Ga4Al3N5P2 in Cm, neutral vacant Ga site (site 2 of 4), 28 atoms/cell | B1WC (remark: doubtful: the moment doesn't fit the electron count, so bands are partly filled on this k-mesh) | theoretical width of the largest electronic gap close to E_F 0.334 eV | theoretical HOMO-LUMO gap 0.000 eV | net spin magnetisation per cell 2 μB | largest on-site spin moment 0.509 μB
NaBa2Ni3O6 in Fmmm, neutral Na interstitial, 24-atom cell | r2SCAN | theoretical width of the largest electronic gap close to E_F 1.225 eV | theoretical HOMO-LUMO gap 0.112 eV
InGa7Te3Se5 in P3m1, Al-on-Ga substitution (site 3 of 7), 1 out of 21 | DD-RSH-CAM | theoretical width of the largest electronic gap close to E_F 1.318 eV | theoretical HOMO-LUMO gap 1.318 eV
MgPb2SnS4 in P-1, neutral vacant Pb site, 32 atoms/cell | HSE06 | theoretical width of the largest electronic gap close to E_F 0.986 eV | theoretical HOMO-LUMO gap 0.986 eV
huntite-type YbAl3B4O12, neutral vacant B site (site 2 of 2), 40 atoms/cell | r2SCAN+SOC (remark: 4f levels left out; 4f moments left out) | theoretical width of the largest electronic gap close to E_F 4.209 eV | theoretical HOMO-LUMO gap 0.778 eV
Cs3BP2 in C2/c, Sn-on-P substitution, 1 out of 8 | RS-DDH (remark: doubtful) | theoretical width of the largest electronic gap close to E_F 1.301 eV
BaVS2O8 in R-3 | PBEsol | theoretical width of the largest electronic gap close to E_F 1.720 eV | theoretical HOMO-LUMO gap 1.720 eV
Cu2Ti3O8 in C2/m, neutral vacant Ti site (site 1 of 2), 26 atoms/cell | r2SCAN (remark: not the ground state) | theoretical width of the largest electronic gap close to E_F 1.437 eV | theoretical HOMO-LUMO gap 0.000 eV
TiPtS3Se in Cm | r2SCAN+D3(BJ) | theoretical width of the largest electronic gap close to E_F 0.530 eV | theoretical HOMO-LUMO gap 0.530 eV
In3P2As in Pm, Sb substituting for P (site 3 of 4), 12.5% Sb | HSE06 | theoretical width of the largest electronic gap close to E_F 0.668 eV | theoretical HOMO-LUMO gap 0.668 eV
TiS2I2, Cl-on-S substitution (site 1 of 2) in a sheet, 1 out of 12 | r2SCAN+D3(BJ) | theoretical width of the largest electronic gap close to E_F 0.567 eV | theoretical HOMO-LUMO gap 0.567 eV
CdZn5SSe5 in P3m1, neutral vacant Se site (site 2 of 5), 36 atoms/cell | PBEsol | theoretical width of the largest electronic gap close to E_F 1.357 eV | theoretical HOMO-LUMO gap 1.357 eV
LiSrCuF6 in P312, O substituting for F, 1 in 18 | DD-RSH-CAM (remark: doubtful) | theoretical width of the largest electronic gap close to E_F 7.455 eV
Ca2Al2O5 in Ima2, Pd-on-Ca substitution, 1 out of 8 | PBEsol (remark: doubtful) | theoretical width of the largest electronic gap close to E_F 1.752 eV
orthorhombic MgSiN2 in Pna21, V substituting for Si, 1 in 8 | HSE06 (remark: doubtful) | theoretical width of the largest electronic gap close to E_F 2.834 eV [measured: undoped MgSiN2 (wurtzite-type superstructure, orthorhombic, Pna21): band gap = 5.6 eV (powder, X-ray absorption and emission spectroscopy)]
Sr2ScTaO6 in C2/m, Nb substituting for Ta, 1 in 4 | r2SCAN | theoretical width of the largest electronic gap close to E_F 3.707 eV | theoretical HOMO-LUMO gap 3.707 eV